Simulation summary

At the DFT-HSE06 level, BaCoP (P21/c) shows a calculated band gap of 0.00 eV.
At the DFT-HSE06 level, Cs₂RbBAs₂ (#15) shows a calculated band gap of 2.14 eV.
According to DFT-HSE06, MgGa2Br8 (C2/m) has a calculated band gap of 4.24 eV.
At the r²SCAN+rVV10 level, Cs₂TlSn₂Br₇ (#139) shows a calculated band gap of 1.15 eV.
At the DFT-HSE06 level, MnWO4 (I-4m2) shows a calculated band gap of 0.40 eV.
According to DFT-HSE06, K₂SrNb₆F₁₈ (#148) has a calculated band gap of 2.22 eV.
At the DFT-HSE06 level, CsTcBr6 (C2/m) shows a calculated band gap of 0.00 eV.
At the DFT-HSE06 level, AgCrNpO₆ (#163) shows a calculated band gap of 0.00 eV.
According to r²SCAN+U+rVV10, NiHfBr₆ (#163) has a calculated band gap of 2.80 eV.
At the DFT-HSE06 level, YTi2TaO8 (C2/m) shows a calculated band gap of 3.95 eV.
According to DFT-HSE06, C₁₃H₁₃NO₅ (#7) has a calculated band gap of 3.65 eV.
At the DFT-HSE06 level, C₁₂H₃₆Br₂P₄Tc (#121) shows a calculated band gap of 1.88 eV.
According to DFT-HSE06, Ba₂GdTaO₆ (#225) has a calculated band gap of 4.88 eV.
At the DFT-HSE06 level, La₅C₂I₉ (#2) shows a calculated band gap of 2.00 eV.
According to DFT-HSE06, Mg₃₀CdZnO₃₂ (#123) has a calculated band gap of 5.73 eV.
According to DFT-r2SCAN, CaPd₅In₂ (#71) has a calculated band gap of 0.00 eV.
At the DFT-HSE06 level, SrGe₂VO₇ (#5) shows a calculated band gap of 3.29 eV.
At the DFT-r2SCAN level, Ca₃Zn₄Al₂ (#12) shows a calculated band gap of 0.00 eV.
According to DFT-HSE06, GdCrO₃ (#62) has a calculated band gap of 4.40 eV. In experiments on GdCrO3 (Pnma), the optical gap is 3.21 eV (from a Tauc plot for a direct gap, at an unstated temperature, by diffuse reflectance, on a powder).
According to DFT-HSE06, C₃₄H₃₂N₂O₄ (#2) has a calculated band gap of 2.54 eV.
According to DFT-HSE06, Nd₃UO₆Cl₃ (#176) (remark: 4f levels left out) has a calculated band gap of 3.00 eV.
According to DFT-HSE06, K2Pu2Cl7 (Cmmm) has a calculated band gap of 0.00 eV.
According to DFT-HSE06, Cs₂CuH₃ (#194) has a calculated band gap of 2.94 eV.
According to DFT-HSE06, Na₆HgF₈ (#225) has a calculated band gap of 5.00 eV.
According to DFT-r2SCAN, V₁₂Zn₃Si (#47) has a calculated band gap of 0.00 eV.
According to GW (G₀W₀@r²SCAN), La₂ScRhO₆ (#14) has a calculated band gap of 3.57 eV.
At the DFT-HSE06 level, Ca₂GaSnN (#11) shows a calculated band gap of 0.00 eV.
According to DFT-HSE06, Ba₃HfP₃ (#14) has a calculated band gap of 0.15 eV.
According to r²SCAN+rVV10, RbK₂AlP₂ (#72) has a calculated band gap of 0.97 eV.
According to DFT-r2SCAN, NbCoSn half-Heusler has a calculated band gap of 1.17 eV.
At the DFT-HSE06 level, Rb2K2OCl2 (I4/mmm) shows a calculated band gap of 2.13 eV.
At the DFT-r2SCAN level, TaPt (#123) shows a calculated band gap of 0.00 eV. In the lab, TaPt (phase not stated) shows a band gap of 0 eV (a metal, no gap).